formula; space group; system; measured; method; remark; result
CsBiF6 (cesium bismuth fluoride); R-3, no. 148; under +1.8% shear between [1-100] and [0001]; -; PBE; -; "E_strain 0.067 meV/atom; τ 0.056 GPa"
In2AlSb3; P3m1; -; -; PET-OMat-S (machine-learned potential); -; bulk elastic modulus 39 GPa
rock-salt PbSe; Fm-3m; -; smallest direct gap 0.29 eV (rocksalt, 300 K); WC; doubtful: the gap is so narrow that the bands may be crossed or inverted; theoretical min. direct gap 0.103 eV
Cd4SSeTe2; Pm, no. 6; -; -; r2SCAN+rVV10; doubtful: it includes the strain energy of another functional's geometry; E_f -0.6 eV per atom
AuPb2Ge2; Aea2; -; -; SevenNet-0 (machine-learned potential); -; "VRH shear modulus G 6.12 GPa; isotropic Young's modulus in the Voigt–Reuss–Hill (VRH) scheme 17.62 GPa"
HfZrV2S8 (hafnium zirconium vanadium sulfide); P2/m, no. 10; ferromagnetic order; -; r2SCAN+rVV10; -; net magnetic moment μ 0.2 μB/atom
Ga3Sb2P5; Cm, no. 8; using the Ga3Al2P5 cell parameters; -; r2SCAN+rVV10; doubtful: a control may not isolate what it is meant to, or may not be quite as described; D(E) averaged from about 0.2 eV below to about 0.2 eV above EF 0.113 states/eV per atom
D022 NbPd3; -; -1.2% equibiaxial strain in (100); -; PBEsol; -; "D(E) averaged from about 0.2 eV below to about 0.2 eV above EF 0.463 states/eV per atom; average band velocity magnitude at EF 4.588 10⁵ m/s; E_strain 4.070 meV/atom; mean in-plane stress (negative in compression) -3.538 GPa"
Ga3AlN4; Pm; -; Al0.25Ga0.75N (alloy): optical gap 4.2 eV (film, nanostructure, 10 K, approximate absorption edge, waveguide layer in GaN quantum dot heterostructure, photoluminescence excitation); HSE06@PBE; -; theoretical band-gap energy 3.7 eV
HfO2 (hafnium oxide); Pa-3, no. 205; -; HfO2 (P21/c): volume 11.53 Å³/atom (diffraction); PBEsol; doubtful; volume per atom 11 Å³ per atom
Ru-Fe-Ni compound Ru2FeNi; C2/m, no. 12; -; -; PBEsol; -; net magnetic moment μ 0.5 μB/atom
AlInO3 (aluminum indium oxide); R3c, no. 161; -; -; PBEsol; -; theoretical min. direct gap 2.635 eV